Crystal  Symmetry  System  Method  Remark  Result  experiment
orthorhombic MgSiN2  -  (010)-plane biaxial strain: +3%  DFT-LDA  -  mean electron mass 0.36 electron masses  -
Tl2InGaSe4  I-42m  +3% uniaxial strain along [001]  DFT (PBE)  -  volume 29.2 Å³ per atom  -
BAl3AsSb3  R3m  -  r2SCAN+D3(BJ)  doubtful: it includes the strain energy of another functional's geometry  energy of formation -0.03 eV per atom  -
GaAl2N3  Cmc2_1, orthorhombic  (001)-plane biaxial strain: -0.8%  DFT (PBEsol)  -  longest distance from Ga to its first shell of neighbours 1.950 Å; strain normal to the (001) plane 0.428 %  -
PbSnSTe  Pmm2, orthorhombic  -  DFT (PBE)  -  energy of formation -0.35 eV per atom  -
ordered CdS0.5Se0.5  -  two-dimensional crystal  DFT-LDA  -  mean in-plane Young's modulus of the sheet 68.35 N/m  -
FePt  R-3m, rhombohedral  -  EAM (force field)  -  volume 12.6 Å³ per atom  FePt (P4/mmm): volume 13.70 Å³/atom (diffraction)
SiC  P3m1  at 3 GPa  PBE+D3  -  hole mass (harmonic mean over directions) 0.579 m_e  SiC (6H, P63mc) at ambient pressure: hole mass 1 m_e